Simulation summary

At the r²SCAN+D3(BJ) level, BiGaSe (C2/m) shows an E_form of -0.38 eV atom⁻¹.
According to DFT (r2SCAN), A15 IrMo₃ has a near-Fermi-level density of states (DOS, window half-width ≈ 0.4 eV) of 1.067 states/eV per atom.
According to DFT (r2SCAN), nickel monoxide (NiO) (P4₂/mmc) has a mass per unit volume of 6.428 g/cm³, a mean nearest-neighbour distance of 1.866 Å, a lattice parameter along the a axis of 2.789 Å, a unit cell dimension c of 4.960 Å and an average nearest-neighbor distance around Ni (CN = 4) of 1.866 Å. Experimentally, NiO (Fm-3m) has a density of 6.72 g/cm³ (298 K).
At the LAK level, PtNiSi (P4/nmm) (remark: doubtful: it includes the strain energy of another functional's geometry) shows an E_form of -0.58 eV atom⁻¹.
At the r²SCAN+SOC level, Pd₃S (Cmcm) shows a near-Fermi-level density of states (DOS, window half-width ≈ 0.4 eV) of 0.504 states/eV per atom.
At the DFT (PBEsol) level, ordered HfAuIn₀.₅Ga₀.₅ (R3m) ((2+2) SL) shows a bulk modulus B of 132 GPa.
According to SevenNet-0 (machine-learned potential), Ti₃GeN (Cmcm) has an E_form of -1.20 eV atom⁻¹.
At the BEEF-vdW level, Ba2TaNbO6 (P4/mmm) (1 + 1 superlattice) shows a V/N of 14.1 Å^3/atom.
At the DFT (r2SCAN) level, AlMgGa₂Zn₄ (C2/m) ((1+1) SL) shows a near-Fermi-level density of states (DOS, window half-width ≈ 0.4 eV) of 0.281 states/eV per atom.
According to MS0, Al₃Ni₂CoPt₂ (R3m) (remark: doubtful: it includes the strain energy of another functional's geometry) has an E_form of -0.67 eV atom⁻¹.
At the r²SCAN+D3(BJ) level, 1T-SnSeS ((1+1) SL) shows a calculated band gap of 1.24 eV. Experimentally, SnSeS (alloy, P-3m1) has a band gap of 1.59 eV (nanostructure, diffuse reflectance).
According to DFT (r2SCAN), NiPtO4 (P-3m1) (2 + 2 superlattice) has a reciprocal of the direction-averaged inverse hole effective mass of 2.437 m₀.
According to r²SCAN+SOC, Sc2AuCd (P4/mmm) has a V/N of 20.4 Å^3/atom.
According to MACE-MPA-0 (machine-learned potential), AgRh₂ (P-3m1) has a single-crystal elastic constant C44 of 47.43 GPa, a Hill-averaged Poisson ratio of 0.323, an aggregate compressional wave velocity VP of 4.769 km/s, a shear sound speed (polycrystalline) of 2.440 km/s and a Debye temperature (elastic) of 327.9 K.
At the MACE-MPA-0 (machine-learned potential) level, Ni₄PdCoFe₂ (P4/mmm) ((1+1) SL) shows a single-crystal elastic constant C44 of 124.9 GPa, a Hill-averaged Poisson ratio of 0.299, an aggregate compressional wave velocity VP of 5.926 km/s, a shear sound speed (polycrystalline) of 3.173 km/s and a Debye temperature (elastic) of 462.8 K.
According to DFT (PBEsol), Y2Pt4PbGe (P-6m2) (2 + 2 superlattice) has an E_form of -0.85 eV atom⁻¹.
According to DFT (r2SCAN), VDy₂AsO₈ (I-4m2) ((1+1) SL) has a V/N of 13.2 Å^3/atom.
According to mBEEF, barium diazenide (BaN₂) (C2/c) has a near-Fermi-level density of states (DOS, window half-width ≈ 0.4 eV) of 0.537 states/eV per atom.
At the DFT (PBEsol) level, InGaAs2 (P3m1) (1 + 1 superlattice) shows a bulk modulus B of 60 GPa.
According to DFT (r2SCAN), AlZr₃B (Pm-3m) has a near-Fermi-level density of states (DOS, window half-width ≈ 0.4 eV) of 0.487 states/eV per atom.
At the DFT (r2SCAN) level, GeSe2 (I-42d) shows a median photon energy of the optical transitions of 5.027 eV.
At the r²SCAN+SOC level, Cu2Al3 (P-3m1) (remark: doubtful: it includes the strain energy of another functional's geometry) shows an E_form of -0.20 eV atom⁻¹.
According to r²SCAN+D3(BJ), a sheet of ordered In₀.₅Ga₀.₅Se (2L, parallel, top-layer Se over bottom-layer Ga) has a calculated band gap of 1.47 eV.
At the HSE06+D3(BJ) level, a sheet of HfBiTe (remark: doubtful) shows an E_vac − EF of 4.63 eV.
At the r²SCAN+rVV10 level, Cd₃S₂Se (Cc) shows a calculated band gap of 1.30 eV.
According to GLLB-SC, ordered ZnSi₀.₅Ge₀.₅PSb (P1) ((2+2) SL) has a calculated band gap of 1.17 eV.
At the DFT (PBEsol) level, dipotassium peroxide (KO) (Cmce) shows a calculated band gap of 2.48 eV.
At the RPA@PBEsol level, NiGaV₆ (Pm-3) ((1+1) SL) (remark: doubtful: it includes the strain energy of another functional's geometry) shows an E_form of -0.16 eV atom⁻¹.
According to optB88-vdW, CrCuTe₂ (R-3m) has a near-Fermi-level density of states (DOS, window half-width ≈ 0.4 eV) of 0.203 states/eV per atom, a spin polarization near EF of 66.25 % and a maximum spin magnetic moment on a single atom of 3.017 μB.
At the hybrid DFT (HSE06) level, B2 RhMn shows a near-Fermi-level density of states (DOS, window half-width ≈ 0.4 eV) of 0.675 states/eV per atom, a spin polarization near EF of 47.84 % and a maximum spin magnetic moment on a single atom of 4.096 μB. As measured, RhMn (tetragonal CuAu (L1_0) type, P4/mmm) has an ordered moment of 2.3 μB (for Mn, 77 K, neutron diffraction).
According to DD-RSH-CAM, HfZr₂GeO₈ (P-1) ((2+2) SL) has a median photon energy of the optical transitions of 11.68 eV.
According to HISS, V₃Hf (P4/nmm) has a near-Fermi-level density of states (DOS, window half-width ≈ 0.4 eV) of 0.796 states/eV per atom.